| Compound | Space group | Case | Theory | Remark | Theoretical band gap [eV] | expt. |
|---|---|---|---|---|---|---|
| B1 N1 | F-43m | - | GFN1-xTB (tight binding) | - | 9.76 | band gap = 6.4 eV (cubic) |
| marcasite-type OsP2 | Pnnm | - | WC | - | 0.78 | band gap = 1.2 eV (C18) |
| S1 Te2 Zn3 | I-4m2 | - | PBEsol+D3 | - | 1.32 | - |
| zinc-blende ZnS | F-43m | - | GW (G0W0@PBE) | - | 3.37 | band gap = 3.6 eV (sphalerite) |
| hafnium tin selenide HfSnSe4 | I-4 | cell parameters taken from HfSnS4 | HSE06@PBE | - | 1.58 | - |
| delafossite CuGaO2 | R-3m | +3.6% [0001] uniaxial strain, lateral dimensions fixed | MS2 | - | 0.57 | unstrained CuGaO2 (R-3m): band gap = 2.55 eV (powder, optical absorption) |
| titanium niobium carbide TiNbC2 | R-3m | cell parameters taken from TiCrC2 | LDA | - | 0.00 | - |
| beta-LiAl | - | +1% uniaxial strain parallel to [110] | PBEsol | - | 0.00 | unstrained LiAl (NaTl type, Fd-3m): band gap = 0 eV (metallic, no gap) |
| K3BrO | Pm-3m | on the lattice of K3AuO | HSE06@PBE | - | 2.39 | - |
| Li2CGe | P63/mmc | - | AM05 | - | 0.00 | - |
| alpha-GeTe | - | P = 3 GPa | LDA | doubtful: the gap is so narrow that the bands may be crossed or inverted | 0.14 | GeTe (R3m) at ambient pressure: optical gap = 0.8 eV (crystalline, approximate absorption edge, probably Burstein-shifted above the true gap) |
| α-LiAlO2 | - | +1.6% biaxial strain parallel to (11-20) | GW (G0W0@PBE) | - | 8.93 | - |